Calculated properties

HSE06 hybrid DFT run on Ag3PS4 [Pmn21], +1.5% biaxial strain in the (001) plane, other dimensions held finished: computed band gap = 2.16 eV; vs experiment: unstrained Ag3PS4 (Pmn21): band gap 2.43 eV (powder, diffuse reflectance)
evGW@r2SCAN run on AlAsHgSe [R3m, no. 160] finished: computed band gap = 1.22 eV
rMS-RPBEl run on AlCaIn [I4/mmm, no. 139] finished: computed band gap = 0.00 eV
AM05 run on BaMgCu2 [C2/m] finished: computed band gap = 0.00 eV
GW (G0W0@r2SCAN) run on Al2SSe2 [Cm, no. 8], fixed Ga2Se2S cell finished: computed band gap = 3.50 eV
r2SCAN+D3(BJ) run on ordered BCl1.5I1.5 [P-6, no. 174], at p = 1.5 GPa finished: computed band gap = 2.74 eV
DFT-LDA run on FeOSr3 [Pm-3m, no. 221] finished: computed band gap = 0.00 eV
GW (G0W0@HSE06) run on Ga2AlInAs3Sb [Cm], +2% biaxial strain in the (100) plane finished: computed band gap = 0.86 eV
HSE06 hybrid DFT run on PbHg3S2Te2 [Amm2] finished: computed band gap = 0.97 eV
PBEsol+SOC run on BaCoCu2O4 [P4/mmm, no. 123], fixed SrCoCu2O4 cell finished: computed band gap = 0.00 eV
HISS run on Hf2Sn [P6_3/mmc, no. 194] finished: computed band gap = 0.00 eV
WC run on Cd2S3Zn [Cmc2_1, no. 36] finished: computed band gap = 1.22 eV
HSE06 hybrid DFT run on ScTe2Tl [R3m, no. 160] finished: computed band gap = 0.56 eV
DFT (PBEsol) run on BiMgZr [P4/nmm, no. 129] finished: computed band gap = 0.00 eV
HSE06 hybrid DFT run on Ni7Pt [Fm-3m, no. 225] finished: computed band gap = 0.00 eV
HSE03 run on TaTiSi [I4/mmm], on the lattice of ZrTiSi finished: computed band gap = 0.00 eV
HSE06 hybrid DFT run on Cl4Cs2I2Th [C2/m, no. 12] finished: computed band gap = 5.18 eV
r2SCAN meta-GGA run on ordered ScMoSn0.75Ge0.25 [I4mm, no. 107] finished: computed band gap = 0.00 eV
LDA (VWN) run on EuPtSiSn2 [I4mm, no. 107] finished: computed band gap = 0.00 eV
r2SCAN meta-GGA run on SnSi7 [R3m], -3% biaxial strain in the (0001) plane finished: computed band gap = 0.00 eV
r2SCAN meta-GGA run on ordered In0.25Al0.75N [Pmm2, no. 25] finished: computed band gap = 2.44 eV
HSE06 hybrid DFT run on BaFScSi [P4/nmm, no. 129], biaxially strained by +1.5% in the (100) plane, cell otherwise fixed finished: computed band gap = 1.36 eV
AM05 run on W2B [I4/mcm], +0.75% biaxial strain in the (110) plane finished: computed band gap = 0.00 eV; vs experiment: unstrained W2B (I4/mcm): band gap 0 eV (a metal, no gap)
WC run on anatase (titanium(IV) oxide), biaxial ε∥ = +1.6%, (001) plane finished: computed band gap = 1.96 eV; vs experiment: unstrained TiO2 (anatase, I41/amd): band gap 3.2 eV (bulk)